Simulation summary

compound, space group, functional, remark, result, experiment
hexagonal Co3Mn, "P63/mmc, No. 194", BLYP+SOC, doubtful, magnetization M 0.03 μB per atom, "Co0.75Mn0.25 (alloy, Fm-3m): saturation moment per atom 0.5 μB (magnetisation)"
wurtzite InSb, -, r2SCAN+D3(BJ), doubtful: it includes the strain energy of another functional's geometry, energy per atom referenced to the C2/m structure -339.4 meV/atom, -